DFT results

vdW-DF3-opt2 gives akermanite MgCa₂Si₂O₇ a lattice constant a of 7.828 Å and a lattice constant c of 4.987 Å. Experimentally, MgCa2Si2O7 (P-421m) has a = 7.84, c = 5.01 Å (åkermanite). BLYP predicts that rock-salt BaSe [Fm3̄m] has a lattice constant a of 6.775 Å. In the lab, it shows a = 6.633 Å (cubic). PBE+D3 gives L21 GaTiCo₂ a lattice constant a of 5.765 Å. As measured, it has a = 5.848 Å (L2_1). PBE0 predicts that rhombohedral Bi has a lattice constant a of 4.504 Å and a lattice constant c of 12.381 Å. Experiment gives it a = 4.546, c = 11.862 Å (trigonal). r²SCAN+D4 predicts that B1 LaSb has a lattice constant a of 6.542 Å. In experiments on it, a = 6.488 Å (NaCl type). DFT (PBE) gives TaTl₃S₄ [I4̄3m] a lattice constant a of 7.843 Å. In the lab, TaTl3S4 (I-43m) shows a = 7.67 Å (diffraction). HSEsol gives heazlewoodite (Ni₃S₂) a lattice constant a of 5.613 Å and a lattice constant c of 6.944 Å. Experiment gives Ni3S2 (R32) a = 5.741, c = 7.139 Å (heazlewoodite). r²SCAN0 predicts that galaxite (Al₂MnO₄) has a lattice constant a of 8.152 Å. Experiment gives it a = 8.241 Å (spinel).